InGa₄N₅ (No. 160)
functional: HSE
calculated band gap: 1.8 eV
expt.: In0.20Ga0.80N (alloy, P63mc): band gap 2.4 eV (film, 298 K, n-type, corrected for Fermi energy using interpolated electron mass, resonant Raman scattering)

HfS₂ (No. 166), +0.5% axial strain in the [0001] direction
functional: evGW0@PBEsol
remark: doubtful: the step to a band edge, which was taken from another method's bands, may not hold here
calculated band gap: 2.0 eV
expt.: HfS2 (P-3m1): band gap 2.06 eV (an indirect gap, at 20 K, by optical transmittance and thermoreflectance, on a single crystal)

AlB₂ (No. 191)
functional: r²SCAN-L
calculated band gap: 0.0 eV

ZnSe (No. 160)
functional: DSH
calculated band gap: 2.9 eV
expt.: ZnSe (F-43m): band gap 2.69 eV

Zr₃C₂ (No. 164)
functional: DFT-LDA
calculated band gap: 0.0 eV

AgInTe₂O₈ (No. 12)
functional: HSE
calculated band gap: 2.0 eV

Mg2Y3In (P-3m1)
functional: DFT-LDA
calculated band gap: 0.0 eV

Ga3PAsBi (Imm2)
functional: optB88-vdW
calculated band gap: 0.0 eV

Ag₂HgGeS₃Te (No. 8), +3% equibiaxial strain in (001), other strain components zero
functional: GW (G0W0 from r²SCAN)
remark: doubtful
calculated band gap: 0.6 eV

WSnSSe₃ (No. 31)
functional: HSE
calculated band gap: 0.0 eV

ScZn₂NiB (No. 123)
functional: HSEsol
calculated band gap: 0.0 eV

Ga₅AlP₄Sb₂ (No. 25), under biaxial strain of -1.5% in the (001) plane
functional: B1WC
calculated band gap: 1.1 eV

NBrCl (No. 2), under biaxial strain of +1.6% in the (100) plane
functional: HSE06+D3
calculated band gap: 3.2 eV

ScCdAlO₄ (No. 160), same cell size and shape as ScZnAlO₄
functional: HSE12s
calculated band gap: 4.4 eV

InTaO₄ (No. 12)
functional: RS-DDH
calculated band gap: 6.0 eV

LiHfPtAl (No. 216)
functional: HSE
calculated band gap: 1.8 eV

In₂Ga₅N₇ (No. 119)
functional: r²SCAN
calculated band gap: 1.1 eV

Mg3Rh2CuIn3 (P-62m)
functional: MS2
calculated band gap: 0.0 eV

Sr₃ZnGe₃Si₂ (No. 189)
functional: PBEsol+D3(BJ)
calculated band gap: 0.0 eV

GaVO₄ (No. 82), at 6 GPa
functional: HSE
remark: doubtful: two programs disagree under PBEsol
calculated band gap: 4.9 eV

HfNbN₂ (No. 164)
functional: OFR2
calculated band gap: 0.0 eV

Mg2Cu3S4Te (R3m), +3% uniaxial strain along [0001]
functional: HSE
calculated band gap: 0.0 eV

ZrRhPt (P63/mmc)
functional: revTPSS
calculated band gap: 0.0 eV

Cd3SnTe4 (R-3m)
functional: DFT-LDA
calculated band gap: 0.0 eV